Computed values

Stillinger-Weber (force field) predicts that CdS (P3m1, no. 156) (under biaxial strain of +3% in the (0001) plane) has an energy difference ΔE with respect to the unstrained lattice of 18.34 meV/atom and a half-trace of the in-plane stress tensor (compression negative) of 3.785 GPa.
GGA-PBE predicts that Se (P3121, no. 152) (remark: doubtful: it relaxed to a cell whose proportions differ from the given one's by over 8%; without LO-TO splitting) has a maximum zone-center phonon frequency (no LO-TO splitting) of 228 cm^-1. Experiment gives Se (P3121) a highest zone-centre phonon of 237 cm⁻¹ (trigonal, A1 Raman).
GGA-PBEsol gives Heusler LuCu2In (Fm-3m) (+2.25% shear strain between [110] and [001]) an average nearest-neighbor distance of 2.755 Å, a smallest first-neighbour distance of indium of 2.749 Å and a longest In–X distance (X = first-shell neighbor) of 2.835 Å.
GGA-PBEsol gives ordered Ge0.5Si0.5O2 (Fmmm, no. 69) (under 8 GPa pressure) (remark: doubtful) a harmonic average of the effective mass of holes over crystal directions of 1.669 m0.
GGA-PBE gives a sheet of TiSnSe4 (+1.5% biaxial strain in its plane) a WF of 5.9 eV.
GGA-PBEsol gives Ag3CuPd2Sn2 (Amm2, no. 38) (remark: doubtful) an electronic density of states near the Fermi level (within about 0.2 eV) of 0.347 states/eV per atom.
HSE06@PBE predicts that BiO6Pb2Ta (Amm2, no. 38) (under biaxial strain of +3% in the (100) plane) has a calculated minimum direct band gap of 3.088 eV.
DFT-LDA gives ISSb (Pnma, no. 62) (under uniaxial strain of +1.5% in the [001] direction) a CBM effective mass of 0.31 m0.
PBE+D3(BJ) predicts that InTe (C2/m, no. 12) has a V/N of 31 Å³/atom. Experiment gives InTe (Fm-3m) a volume of 29.22 Å³/atom (diffraction).
GGA-PBEsol predicts that Bi3Ir (Im-3, no. 204) has an electronic density of states near the Fermi level (within about 0.4 eV) of 0.323 states/eV per atom, a G_H of 43.06 GPa, a Hill Young's modulus E_H of 110.8 GPa, an elastic stiffness c11 of 163.7 GPa, an elastic stiffness c12 of 47.91 GPa and an elastic stiffness c44 of 35.28 GPa.
RPBE gives MnO3Sb (R3m, no. 160) (under biaxial strain of -1% in the (0001) plane) a net spin moment of 0.8 Bohr magnetons per atom.
MACE-MPA-0 (machine-learned potential) gives Cd2O8Sn3 (C2/m, no. 12) (remark: without LO-TO splitting) a maximum zone-center phonon frequency (no LO-TO splitting) of 609 cm^-1.
GGA-PBEsol gives Pb2TiRuO6 (I4/m) a V/N of 12 Å³/atom.
r²SCAN predicts that ClLaTe (P4/nmm, no. 129) has a V/N of 29 Å³/atom.
SevenNet-l3i5 (machine-learned potential) predicts that ordered NiGe0.125Si0.875 (Pm, no. 6) has a V/N of 12 Å³/atom.
r2SCAN+D3(BJ) gives WZrS3Se (P3m1) (+2.4% biaxial strain in the (0001) plane, other dimensions held) (remark: doubtful) an electronic density of states near the Fermi level (within about 0.2 eV) of 0.213 states/eV per atom.
GGA-PBEsol gives ordered Ta0.5Nb0.5MoIr2Si2 (Pm, no. 6) a net spin moment of 0.1 Bohr magnetons per atom.
rSCAN predicts that CrTiNbN3 (P3m1) has a net spin moment of 0.4 Bohr magnetons per atom.
MACE-MPA-0 (machine-learned potential) gives BeLaOSb (P4/nmm, no. 129) (remark: doubtful: the cell is unstable against strain in DFT) a bulk modulus B of 77 GPa.
DFT-LDA predicts that ordered MoAs0.75P0.25 (C2, no. 5) ((100) plane strained biaxially by +1%, remaining dimensions unchanged) has an average nearest-neighbor distance of 2.486 Å, a smallest first-neighbour distance of molybdenum of 2.467 Å and a longest Mo–X distance (X = first-shell neighbor) of 2.570 Å.
B3LYP predicts that cinnabar-type CdTe (P3121, no. 152) (remark: doubtful: the step to a band edge, which was taken from another method's bands, may not hold here) has a calculated minimum direct band gap of 1.150 eV. As measured, CdTe (F-43m) has a band gap of 1.56 eV (bulk).
GGA-PBE gives ordered PbSnSe0.5S0.5Te (Pm, no. 6) ((001) plane strained biaxially by +1%, remaining dimensions unchanged) an average nearest-neighbor distance of 3.023 Å, a smallest first-neighbour distance of lead of 2.891 Å and a longest Pb–X distance (X = first-shell neighbor) of 3.468 Å.
DFT-LDA gives BiSbSeTe2 (R3m, no. 160) a V/N of 30 Å³/atom.
GGA-PBEsol predicts that InGaN2 (P3m1) has a harmonic average of the effective mass of holes over crystal directions of 0.140 m0.
GGA-PBEsol predicts that HfNbTi2O8 (P422) (-1.6% biaxial strain in the (100) plane) (remark: doubtful: the cells may differ in a second way, such as a distortion that only some of them made, so their differences needn't come from the stated change) has a crystallographic density D_x of 6.903 g/cm3, an average nearest-neighbor distance of 1.907 Å, a smallest first-neighbour distance of niobium of 2.049 Å, a longest Nb–X distance (X = first-shell neighbor) of 2.215 Å and a lattice strain Δd/d_0 of the (100) planes of 1.630 %.
GGA-PBE gives HfNiSi (F-43m, no. 216) a heat of formation of -0.8 eV atom⁻¹.
GGA-PBEsol gives Ge2InO6Ta (P4/mmm, no. 123) a heat of formation of -1.5 eV atom⁻¹.
PBE+D3(BJ) gives O2Te (Pmc21, no. 26) a V/N of 15 Å³/atom. Experiment gives O2Te (P41212) a volume of 14.70 Å³/atom (diffraction).
PBE+D3 predicts that ordered CdS0.5Se0.5 (R-3m, no. 166) ((0001) plane strained biaxially by +1.6%, remaining dimensions unchanged) (remark: doubtful: the average over energy may be far from the value at the Fermi level itself, and can even change the other way) has an electronic density of states near the Fermi level (within about 0.2 eV) of 0.109 states/eV per atom.
GGA-PBEsol predicts that Zr3HfO8 (P-4m2) (+2% biaxial strain in the (001) plane) has a CBM effective mass of 0.77 m0.
GGA-PBEsol gives CO8Sn3 (R3m, no. 160) a V/N of 23 Å³/atom.
r²SCAN gives fct FePt (remark: without LO-TO splitting) a maximum zone-center phonon frequency (no LO-TO splitting) of 240 cm^-1.